First-principles data

Crystal, Symmetry, expt., Theory, Theoretical band gap [eV]
Cu5Zn4Te3O18, No. 15, -, r2SCAN, 0.79
RbAtF2, No. 166, -, r2SCAN, 1.92
KBaSiO3(OH), P21, -, HSE06, 5.69
LaMoGe3, No. 194, -, r2SCAN, 0.00
Sc10Ga3Sb3, No. 189, -, r2SCAN, 0.00
YBiCu2O2S2, No. 99, -, HSE06, 1.76
B20 RuGe, P213, "band gap 0.15 eV (B20 cubic, ceramic, electrical resistivity)", HSE06, 0.61
MgMnGaO4, No. 91, -, HSE06, 2.97
Cs2RbIrO4, I-4m2, -, HSE06, 1.75
GdRh3, No. 194, -, HSE06, 0.00
CrVO3, No. 1, -, r2SCAN+U, 1.13
KMg(SO4)2, No. 2, -, HSE06, 0.81